Computed values

1. wurtzite ZnO (P63mc): r2SCAN meta-GGA calculated band gap Eg 1.29 eV [experimental value: band gap = 3.4 eV (0 K)]
2. CsSrCl3 (cesium strontium chloride) (#8), uniaxial ε_[100] = +1.5%, ε⊥ = 0: optB88-vdW (remark: doubtful) calculated band gap Eg 4.96 eV
3. Fe2Pt3Pd3 (P4mm), +2.4% biaxial strain in the (001) plane: TPSS calculated band gap Eg 0.00 eV
4. Br6 P1 Tl3 (#225): GGA-PBEsol calculated band gap Eg 0.61 eV
5. MgCd2SeTe2 (P3m1), -1.6% uniaxial strain along [1-100]: DFT-LDA calculated band gap Eg 0.61 eV
6. AlTaO4 (aluminium tantalate) (#36), uniaxial strain ∥ [001]: +3%: TPSS calculated band gap Eg 3.77 eV
7. Cd4 Mg2 S3 Se3 (#156): HSE06 hybrid DFT calculated band gap Eg 2.19 eV
8. Li2S (lithium sulphide) (#225), in the Li2Se lattice: PBEsol+D3 calculated band gap Eg 3.32 eV
9. Mg1 O2 Zn1 (#31), under biaxial strain of -2% in the (001) plane: GGA-PBE calculated band gap Eg 1.89 eV [experimental value: Mg1 O2 Zn1 (alloy, P63mc): band gap = 4.5 eV (film)]
10. S (sulphur) (#152), under biaxial strain of +2.4% in the (11-20) plane: HSE06@PBE calculated band gap Eg 2.50 eV [experimental value: unstrained S (orthorhombic, Fddd): band gap = 2.6 eV]
11. rhombohedral bismuth(III) selenide, under biaxial strain of +3% in the (0001) plane: GGA-PBE (remark: doubtful: the gap is so narrow that the bands may be crossed or inverted) calculated band gap Eg 0.02 eV [experimental value: unstrained Bi2Se3 (R-3m): band gap = 0.29 eV]
12. Hf3 Si8 Ta1 (#21), in the Ti3TaSi8 lattice: GGA-PBE calculated band gap Eg 0.00 eV
13. Ge2 S1 Se1, two-dimensional (2D) nanosheet, biaxial in-plane strain ε = +1%: GGA-PBEsol calculated band gap Eg 1.15 eV
14. rock-salt potassium iodide, uniaxial strain ∥ [110]: -1.5%: GW (G0W0 from LDA) calculated band gap Eg 6.02 eV [experimental value: unstrained KI (rocksalt, Fm-3m): band gap = 6.2 eV]
15. Hf1 O6 Sn2 Zr1 (#123): GGA-PBE calculated band gap Eg 1.79 eV
16. Co2 Hf1 Si2 (#139): WC calculated band gap Eg 0.00 eV